Computed values

| Crystal | Symmetry | observed | Theory | Result |
|---|---|---|---|---|
| CrFeP4 | P2/m | - | DFT-r2SCAN | formation energy per atom -0.38 eV atom⁻¹ |
| Zn₄SBr₆ | F4̄3m | - | r2SCAN+rVV10 | pressure coefficient of the mean refractive index 18.59 10⁻³ per GPa; maximum stress-optic coefficient 23 per TPa; maximum M_2 (longitudinal acoustic mode) 13.8 10⁻¹⁵ s³/kg; Brillouin figure (n⁷p²/ρv)_max 251.3 10⁻⁹ m² s/kg |
| CdH | F4̄3m | - | DFT-r2SCAN | net magnetic moment μ 0.00 μB/atom |
| SiAsH | P3m1 | - | DFT-HSE06 | theoretical direct gap E_g^dir 3.69 eV |
| Mg₂BaSb₂ | I4/mmm | Mg2BaSb2 (P-3m1): volume 31.92 Å³/atom (diffraction) | r2SCAN+rVV10 | mean atomic volume 30.5 A^3/atom |
| RbNa2HSe2 | I4mm | - | DFT-PBE | theoretical direct gap E_g^dir 2.09 eV |
| Al₅Ba | P6/mmm | - | isotropic Eliashberg theory in PBEsol | superconducting transition temperature from isotropic Eliashberg theory 0.9 K |
| InAu₂Zr₂ | P4/mbm | - | DFT-r2SCAN | net magnetic moment μ 0.00 μB/atom |
| GaS | C2/m | GaS (P63/mmc): formation enthalpy -46.4 kcal/mol (298 K, combustion calorimetry) | r2SCAN+D4 | formation energy per atom -0.71 eV atom⁻¹ |
| TiNaRbTe₃ | Cmcm | - | r2SCAN, of the electrons alone, at long wavelengths | linear birefringence 0.817; refr. index 2.587 |
| WCs₂O₄ | C2 | - | DFT-r2SCAN | mean atomic volume 31.2 A^3/atom |
| Mg2In | I41/amd | - | DFT-PBEsol | formation energy per atom -0.11 eV atom⁻¹ |
| Rb4Hg3Sn3F18 | C2/m | - | r2SCAN+rVV10 | net magnetic moment μ 0.00 μB/atom |
| Sn₃Rh₂ | P3̄m1 | - | DFT-r2SCAN | mass per unit volume 9.53 g/cm3; E_compound − E_competing phases 74 meV/atom; E_coh 4.50 eV atom⁻¹; Fermi-level density of states 0.43 per eV per atom |
| CaTlCl₃ | Pnma | - | G0W0 with spin-orbit coupling | theoretical bandgap energy 6.56 eV |
| Mn3Ge2Te5 | P-3m1 | - | r2SCAN+rVV10 | theoretical bandgap energy 0.43 eV |
| wurtz-kesterite SnZnLi₂S₄ | - | - | r2SCAN+rVV10 | formation energy per atom -1.05 eV atom⁻¹ |
| cubic Na3PSe4 | I-43m | - | r2SCAN+rVV10 | static dielectric constant κ 10.6 |
| LiPd2Al | P4/mmm | - | DFT-r2SCAN | mean atomic volume 13.5 A^3/atom |
| RhLaS₃ | Cmcm | - | DFT-r2SCAN | theoretical bandgap energy 0.67 eV |
| BaZrAs₂O₈ | C2/m | - | DFT-r2SCAN | mean atomic volume 16.0 A^3/atom |
| NbKO₃ | R3 | - | DFT-r2SCAN | net magnetic moment μ 0.00 μB/atom |
| CuLa₂RbTeS₃ | Cmcm | - | DFT-HSE06 | theoretical bandgap energy 2.31 eV |
| NiSiSe | Pca2₁ | - | DFT-PBEsol | mean atomic volume 14.9 A^3/atom |